Computed values

RbICl2 (P6_3/mmc, #194) / optB88-vdW / calculated band gap: 1.8 eV
CdN6 (C2, #5) / MGGAC / calculated band gap: 3.0 eV
AlIn5N6 (P31m, #157) / r²SCAN / calculated band gap: 0.6 eV
Au2V3Nb (P-1, #2) / r²SCAN / calculated band gap: 0.0 eV
InTaHf2C (P4/mmm, #123) / HSE06 / calculated band gap: 0.0 eV
TaZnN2 (I4_1/amd, #141) / HSE06 / calculated band gap: 0.0 eV
InTi2LaC (P4/mmm, #123) / HSE06 / calculated band gap: 0.0 eV
Cu4K4SeS3 (Imm2, #44), -1.2% biaxial strain in the (010) plane / DD-RSH-CAM / calculated band gap: 2.0 eV
Zn4Mg2SeTe5 (P3m1, #156) / HSEsol / calculated band gap: 1.6 eV
HfO2 (Pbcn), on the lattice of TiO2 / revM06 / calculated band gap: 8.4 eV [measured: unstrained HfO2 (phase not stated): band gap = 5.68 eV (approximate value)]
CuRb5Sb2 (R-3m, #166) / LDA / calculated band gap: 0.5 eV
Ag2CdSiS4 (Pmn21) / sX-LDA / calculated band gap: 1.9 eV [measured: band gap = 2.56 eV (powder, diffuse reflectance)]
RhCuO2 (C2/m, #12) / PBEsol0 / calculated band gap: 3.0 eV [measured: RhCuO2 (3-layer polytype, R-3m): band gap = 1.9 eV (powder, absorption edge in diffuse reflectance)]
Zr3Ti3Te4 (Amm2), +2% uniaxial strain along [100], other dimensions held / HSE06+D3(BJ) / calculated band gap: 0.0 eV
SrMgSSe (R3m) / HSE06 / calculated band gap: 3.4 eV
GaCuHf4C2 (P-6m2, #187) / WC / calculated band gap: 0.0 eV
PbCaKRbO4 (P2/m, #10) / DD-RSH-CAM+SOC / calculated band gap: 3.6 eV
InLa2Ca (P4/mmm, #123) / HSE06 / calculated band gap: 0.0 eV
AlCdSbSe (R3m, #160) / HSE06 / calculated band gap: 1.2 eV
Ga2STe2 (Cc) / TASK / calculated band gap: 2.5 eV
AlCsH2 (Cmcm, #63) / GW (G0W0@HSE06) / calculated band gap: 2.2 eV
Zn4CdHf (P4/mmm, #123) / HSE06 / calculated band gap: 0.0 eV
InCd2AgS4 (I-42m, #121), at 1.5 GPa / TASK / calculated band gap: 2.0 eV
RbKPdC2 (P3m1) / HSE06 / calculated band gap: 2.4 eV